DFT results

DFT-PBE gives cubic Mn3AsC (space group No. 221) (remark: not the ground state) a mass per unit volume of 7.575 g/cm³, a mean NN distance of 2.061 Å, an a-axis length of 3.807 Å and a mean As-site bond distance (CN = 12) of 2.692 Å.
HSE06@PBE gives a 2D form of SnHf2S3Se3 (in-plane εxx = εyy = -3%) a computed energy band gap of 1.16 eV.
PBE+D3(BJ) gives orthorhombic ReVMo2S8 (space group No. 25) ((010) in-plane biaxial strain of +2%) a largest S–ligand distance in the first coordination shell of 2.422 Å and a (010) out-of-plane strain of -0.317 %.
PBEsol0 predicts that rhombohedral Pb2SeTe (space group No. 166) ((0001) in-plane biaxial strain of -0.5%) has a computed energy band gap of 1.45 eV. As measured, unstrained PbSe0.5Te0.5 (alloy, Fm-3m) has a band gap of 0.3 eV (300 K, optical gap).
DFT-PBEsol predicts that a 2D form of WNbS2Se2 (in-plane εxx = εyy = +1.5%) (remark: doubtful) has an E_vac − EF of 5.36 eV.
HSE06@PBE gives tetragonal SnSiO4 (space group No. 82) a computed energy band gap of 4.93 eV.
WC predicts that 2H AlCu3 martensite (remark: doubtful: it includes the strain energy of another functional's geometry) has a formation energy per atom of -0.20 eV atom⁻¹. In the lab, AlCu3 (phase not stated) shows a formation enthalpy of -16.8 kcal/mol, or -0.182 eV/atom (298 K).
GW (G0W0@PBE) predicts that hexagonal titanium dioxide (space group No. 180) ((10-10) in-plane biaxial strain of +2%) has a computed energy band gap of 5.38 eV. Experiment gives unstrained TiO2 (tetragonal) a band gap of 3.05 eV.